Calculated properties

AgZnBeAlTe4 (Pc) by r²SCAN+rVV10 → bulk modulus 53 GPa
Sr3(BO3)P (P63/mmc) by r2SCAN → bulk modulus 61 GPa
Sr3Ta2O7 (Cmcm) by r2SCAN → bulk modulus 163 GPa
Mg8MoSn7Sb15Te (P1) by r²SCAN+rVV10 → bulk modulus 41 GPa
Cu3S2 (R32) by r2SCAN → bulk modulus 88 GPa
CaAlC (R-3m) by r²SCAN+rVV10 → bulk modulus 79 GPa
Ti4Nb2S9 (P-3m1) by r²SCAN+rVV10 → bulk modulus 56 GPa
CsLa8AlTi3Ta8O40 (P-1) by r2SCAN → bulk modulus 37 GPa
chalcopyrite zinc silicon diarsenide by r2SCAN → bulk modulus 77 GPa
BaLaZr3Ru2SnS (P4/nmm) by r2SCAN → bulk modulus 80 GPa
Cu2WO4 (P2/c) by r2SCAN → bulk modulus 60 GPa
CsSrDySe3 (P21/c) by r2SCAN → bulk modulus 37 GPa
TiMnSb (Pnma) by r2SCAN → bulk modulus 74 GPa
Cr2O3 (chromic oxide) (R-3c) by r2SCAN → bulk modulus 234 GPa [observed: bulk modulus = 231 GPa (powder, X-ray diffraction under hydrostatic compression)]
pyrochlore bismuth platinate by r2SCAN → bulk modulus 199 GPa
Pb2ThO4 (P4/nmm) by r²SCAN+U → bulk modulus 40 GPa